Computed values

- tellurium trioxide in Cmcm, #63: HSE06 hybrid DFT calculated direct gap E_g^dir 2.70 eV, calculated E_g^SOC 2.70 eV; vs measured: TeO3 (VF3-type rhombohedral (phase I, beta-TeO3), R-3c): band gap = 3.25 eV (powder)
- cubic KBr(110)/orthorhombic Sc₂Te₃(001) interface: r²SCAN+rVV10 work of separation W_sep 0.457 J m⁻², shortest distance across the interface 2.70 Å, interface dipole barrier -1.59 eV
- Ge₀.₉₃₇₅Sn₀.₀₆₂₅/Si₀.₆₂₅Ge₀.₃₇₅ grown on Si₀.₃₁₂₅Ge₀.₆₈₇₅(001): HSE06+SOC CBO (Si₀.₆₂₅Ge₀.₃₇₅ − Ge₀.₉₃₇₅Sn₀.₀₆₂₅) -0.348 eV, VBO (Ge₀.₉₃₇₅Sn₀.₀₆₂₅ − Si₀.₆₂₅Ge₀.₃₇₅) 0.641 eV, calculated E_g(Ge₀.₉₃₇₅Sn₀.₀₆₂₅) 0.512 eV, calculated E_g(Si₀.₆₂₅Ge₀.₃₇₅) 0.805 eV
- Ni3InSn in R-3m: r2SCAN meta-GGA G 59 GPa, elastic modulus (E) 154 GPa
- cubic SrS(100) contacted by hexagonal MoP(101̄1): r²SCAN+rVV10 with HSE06 band edges (remark: this method failed a lab check: a barrier's change between two metals on one substrate) barrier height Φ_Bn 0.818 eV, barrier height Φ_Bp 2.60 eV
- Pt(001)/KBr(110) (rock salt type) stack: r²SCAN+rVV10 interfacial separation 2.59 Å
- Fdd2 PdF4(010) on P63mc ZnO(10-10): r²SCAN+rVV10 work of separation W_sep 1.37 J m⁻², shortest distance across the interface 1.95 Å, interface dipole barrier 4.28 eV
- cubic TaIr₃(111)/trigonal CaCd₂Sb₂(0001) interface: r²SCAN+rVV10 shortest distance across the interface 2.75 Å, interface dipole barrier 2.13 eV
- cubic ZnSe(110)/cubic HfO₂(110) interface: r²SCAN+rVV10 work of separation W_sep 0.713 J m⁻², shortest distance across the interface 1.86 Å, interface dipole barrier 1.91 eV
- Zn₀.₁₈₇₅Cd₀.₈₁₂₅Se/Zn₀.₂₅Cd₀.₁₂₅Mg₀.₆₂₅Se grown on InP(001): HSE06+SOC CBO (Zn₀.₂₅Cd₀.₁₂₅Mg₀.₆₂₅Se − Zn₀.₁₈₇₅Cd₀.₈₁₂₅Se) 0.836 eV, VBO (Zn₀.₁₈₇₅Cd₀.₈₁₂₅Se − Zn₀.₂₅Cd₀.₁₂₅Mg₀.₆₂₅Se) 0.524 eV, calculated E_g(Zn₀.₁₈₇₅Cd₀.₈₁₂₅Se) 1.46 eV, calculated E_g(Zn₀.₂₅Cd₀.₁₂₅Mg₀.₆₂₅Se) 2.82 eV
- cubic InP(110) grown on orthorhombic Sb₂Se₃(100): r²SCAN+rVV10 with HSE06 band edges VBO (InP − Sb₂Se₃) 0.683 eV, CBO (InP − Sb₂Se₃) 0.724 eV
- FePt gate on a-HfO₂: r²SCAN with HSE06 band edges (remark: a learned potential made the glass; doubtful) barrier height Φ_Bp 3.13 eV
- orthorhombic BeSiN₂(100) grown on SnSe(100) (Pnma): r²SCAN+rVV10 with HSE06 band edges VBO (BeSiN₂ − SnSe) -1.87 eV, CBO (BeSiN₂ − SnSe) 3.65 eV
- Fm-3m SrF2(110) on Imma MgB7(001), fit 2: r²SCAN+rVV10 with HSE06 band edges VBO (SrF₂ − MgB₇) -5.15 eV, CBO (SrF₂ − MgB₇) 1.77 eV
- Zn₄Sb₂O₉ in P3̄c1, #165: r2SCAN meta-GGA volumetric mass density 6.56 g/cm^3, decomposition energy (negative if stable) 44 meV per atom, crystal binding energy relative to isolated atoms 4.02 eV atom⁻¹
- hexagonal ZnO(112̄0) grown on monoclinic ScAl₃N₄(010) [wurtzite (11-20)]: r²SCAN+rVV10 with HSE06 band edges VBO (ZnO − ScAl₃N₄) -0.338 eV, CBO (ZnO − ScAl₃N₄) -2.86 eV
- orthorhombic YGe(001)/orthorhombic NiGe(011) interface: r²SCAN+rVV10 work of separation W_sep 2.12 J m⁻², shortest distance across the interface 2.40 Å, work function difference (YGe minus NiGe) -1.43 eV
- cubic SrF₂(110)/orthorhombic PbZrO₃(001) interface: r²SCAN+rVV10 work of separation W_sep 0.931 J m⁻², shortest distance across the interface 2.27 Å, interface dipole barrier -1.26 eV
- hexagonal Ti₃AlC₂(0001)/cubic SrS(100) interface: r²SCAN+rVV10 (remark: this method failed a lab check: work of separation) work of separation W_sep 1.10 J m⁻²
- BaSrPbTiO₆ in I4̄, #82, partner: Ag(001): r2SCAN meta-GGA r2SCAN work of adhesion to Ag(001) 1.07 J m⁻²
- Ta12Ni11B10 in P-6m2: r2SCAN meta-GGA volumetric mass density 12.60 g/cm^3, decomposition energy (negative if stable) 292 meV per atom, crystal binding energy relative to isolated atoms 6.68 eV atom⁻¹, density of states at the Fermi level 0.46 per eV per atom
- Ca₅Si₃–Si(001) interface: r2SCAN meta-GGA areal energy density of the interface 0.267 J m⁻²
- SiO₂(101) (P4₁2₁2)/hexagonal GaS(0001) interface: r²SCAN+rVV10 work of separation W_sep 0.502 J m⁻², shortest distance across the interface 1.90 Å, interface dipole barrier 1.37 eV
- cubic Pt(100)/tetragonal SnF₄(001) interface: r²SCAN+rVV10 shortest distance across the interface 2.76 Å, interface dipole barrier -1.29 eV
- Ba₂SrWO₆ in C2/m, #12: r2SCAN meta-GGA r2SCAN work of adhesion to Pt(111) 0.36 J m⁻², interfacial energy with Pt(111) (r2SCAN) 2.35 J m⁻², wetting ratio W_ad/2γ with Pt(111) (r²SCAN) 0.11
- cubic Ir(111)/hexagonal NbSi₂(0001) interface: r²SCAN+rVV10 work of separation W_sep 5.89 J m⁻², shortest distance across the interface 2.37 Å, work function difference (Ir minus NbSi₂) 1.49 eV
- stack of two RuOCl₂ monolayers: r²SCAN+rVV10 ideal work of separation 0.270 J m⁻², shear stiffness 32.9 GPa/nm, interlayer distance between facing atomic planes 2.43 Å
- pyrochlore-type tungsten(VI) oxide, partner: Pd(001): r²SCAN+rVV10 work of adhesion to Pd(001) (r2SCAN+rVV10) 0.75 J m⁻²
- ThNi₄Al in Cmmm, #65, (010)-oriented surface, spin-unpolarized: r2SCAN meta-GGA surface formation energy 1.96 J m⁻²
- rhombohedral InSe(0001)/rhombohedral RbTmO₂(0001) interface: r²SCAN+rVV10 work of separation W_sep 0.274 J m⁻², shortest distance across the interface 3.62 Å, interface dipole barrier 2.58 eV
- cubic Ta(110)/cubic RhSi(110) interface: r²SCAN+rVV10 work of separation W_sep 4.30 J m⁻², shortest distance across the interface 2.45 Å, work function difference (Ta minus RhSi) -0.171 eV
- Y3CoNi2Al3 in P-62m, (20-21) surface, no spin: DFT (PBEsol) surface formation energy 1.54 J m⁻²